{"compound": "ZnNiFe2", "space_group": "P4mm, tetragonal", "method": "DFT (r2SCAN)", "volume [Å³/atom]": 11.9}
{"compound": "ScSeAt", "space_group": "Pmmn", "method": "r2SCAN+rVV10", "volume [Å³/atom]": 32.2}
{"compound": "NbFe2Sr3O9", "space_group": "P-3m1, trigonal", "method": "r2SCAN+U", "volume [Å³/atom]": 12.2}
{"compound": "Al7Au3Yb", "space_group": "R-3c, rhombohedral", "experimental value": "volume = 17.85 Å³/atom (diffraction)", "method": "DFT (r2SCAN)", "volume [Å³/atom]": 17.9}
{"compound": "PuH2CP2O6", "space_group": "C2/m, monoclinic", "experimental value": "volume = 12.05 Å³/atom (100 K, diffraction)", "method": "r2SCAN+U", "volume [Å³/atom]": 11.7}
{"compound": "HgCs2SiTe4", "space_group": "I-42m, tetragonal", "method": "r2SCAN+rVV10", "volume [Å³/atom]": 37.5}
{"compound": "C15H14N2OS2", "space_group": "P-1, triclinic", "method": "r2SCAN+rVV10", "volume [Å³/atom]": 10.2}
{"compound": "PdRhY2", "space_group": "Pmc21, orthorhombic", "method": "DFT (r2SCAN)", "volume [Å³/atom]": 21.6}
{"compound": "GaSrBaSi", "space_group": "Amm2, orthorhombic", "method": "DFT (r2SCAN)", "volume [Å³/atom]": 32.0}
{"compound": "ZrTaRu", "space_group": "Cmcm", "method": "DFT (r2SCAN)", "volume [Å³/atom]": 17.6}
{"compound": "V2RuTe6", "space_group": "C2/c, monoclinic", "method": "r2SCAN+rVV10", "volume [Å³/atom]": 28.6}
{"compound": "PuRb2I4Br2", "space_group": "C2/m, monoclinic", "method": "r2SCAN+rVV10", "volume [Å³/atom]": 40.7}